DFT results

Formula & Symmetry & Case & Method & Remark & Result & experiment \\
\hline
hexagonal V3C2Si & P63/mmc, hexagonal & Al atom occupying a Si lattice site (Al(Si)), 1 in 8 & mBEEF & doubtful: it includes the strain energy of another functional's geometry & substitution energy -0.28 eV & - \\
Co2NiAg & P4mm & - & MACE-MPA-0 (machine-learned potential) & - & volume 12.8 Å3/atom & - \\
NH4At & P-43m & (110) surface, 15.4 Å film & HSE06 & - & CBM depth below vacuum 2.27 eV & - \\
tetragonal Ti4FeRh & P4/mmm, tetragonal & (101) surface plane, 8.6 Å film & r²SCAN+rVV10 & doubtful: it includes the strain energy of another functional's geometry & E_surf 2.71 J/m2 & - \\
PdNiF6 & R-3 & (11-20) surface, 4.9 Å film & r2SCAN & - & E_vac − E_VBM 9.09 eV & - \\
monoclinic Ag2GeS3 & Cm, monoclinic & Pb atom occupying an Ag lattice site (Pb(Ag)), 1 in 12 & PET-OMat-S (machine-learned potential) & - & substitution energy -0.03 eV & - \\
tetragonal YNi2Al2 & I4/mmm, tetragonal & - & PBEsol & without LO-TO splitting & highest-frequency Γ mode without LO–TO splitting 351 cm-1 & - \\
rhombohedral BaPbF6 & R-3, rhombohedral & (11-20) surface plane, 11.1 Å film & mBEEF & - & CBM depth below vacuum 6.05 eV & - \\
tetragonal MgLaPdSi2 & I-4m2, tetragonal & (100) surface plane, 10.4 Å film & HSE06 & - & vacuum work function 3.76 eV & - \\
cubic CoPt3 & Pm-3m, cubic & Cu atom occupying a Co lattice site (Cu(Co)), 1 in 8 & HSE06 & - & electronic density of states near the Fermi level (within about 0.4 eV) 0.527 states/eV per atom; DOS spin polarization near EF -0.02 %; total spin moment per cell 22.2 Bohr magnetons; largest on-site spin moment 2.490 Bohr magnetons & - \\
Y3Zn2Al3 & Cmcm & - & PBEsol & - & computed E_gap 0.00 eV & - \\
Nb4Sn3 & I4/mmm & (101) surface, 10.6 Å film & mBEEF & - & vacuum work function 3.75 eV & - \\
EuAgSeF & - & (101) slab, about 11 Å thick, with S for the outermost Se & r2SCAN & - & electronic density of states near the Fermi level (within about 0.2 eV) 1.765 states/eV per atom; DOS spin polarization near EF 98.97 %; largest on-site spin moment 6.795 Bohr magnetons & - \\
rhombohedral NaAg2InCl6 & R3, rhombohedral & Pb atom occupying an In lattice site (Pb(In)), 1 in 4 & r2SCAN & - & lattice parameter a 6.797 Å; unit cell dimension c 18.60 Å; average bond length at the dopant site (6 nearest neighbors) 2.878 Å; ΔV_atom/V_atom 2.106 % & - \\
monoclinic CsZnAs & C2/m, monoclinic & (010) surface plane, 10.4 Å film & r²SCAN+SOC & - & E_vac − E_VBM 3.40 eV & - \\
trigonal Hf4S3Se3Te2 & P3m1, trigonal & neutral Hf-site vacancy (V(Hf)) (site 1 of 4), 36-atom cell, from the pure elements & PET-MAD-S 1.6 (machine-learned potential) & doubtful: it includes the strain energy of another functional's geometry & E_f 8.31 eV & - \\
α-CdP2 & - & Fe atom occupying a Cd lattice site (Fe(Cd)), 25% Fe & DD-r²SCANH & - & computed max. energy gap near EF 1.599 eV; computed E_gap (HOMO-LUMO) 1.599 eV; total spin moment per cell 4 Bohr magnetons; largest on-site spin moment 3.480 Bohr magnetons & undoped CdP2 (P43212): band gap = 2.02 eV (single crystal, 293 K) \\
Pt & - & (111) slab, about 9 Å thick, with Co for the outermost Pt & r2SCAN & - & electronic density of states near the Fermi level (within about 0.2 eV) 1.046 states/eV per atom; DOS spin polarization near EF -66.51 %; largest on-site spin moment 2.114 Bohr magnetons & - \\
rhombohedral ordered Ba0.5Sr0.5Cd & R3m, rhombohedral & - & HSE06 & - & volume 43.5 Å3/atom & - \\
monoclinic BaLaNiBiO6 & Cm, monoclinic & neutral Ba-site vacancy (V(Ba)), 40-atom cell, from the pure elements & HSE06 & doubtful: it includes the strain energy of another functional's geometry & E_f 7.58 eV & - \\
monoclinic Ga4Al2P3As3 & Pm, monoclinic & neutral antisite Al on the As sublattice (Al(As)) (site 1 of 3), 24-atom cell, from the pure elements & HSE06 & doubtful: it includes the strain energy of another functional's geometry & E_f 3.90 eV & - \\
Y6NiBr10 & P-1 & (010) surface, 8.1 Å film & HSE06 & - & CBM depth below vacuum 3.03 eV & - \\
Mg2SeIBr & C2/m & - & rVV10 & - & volume 26.9 Å3/atom & - \\
monoclinic Li10CuAgO8 & C2/m, monoclinic & - & HSE06 & - & volume 9.7 Å3/atom & - \\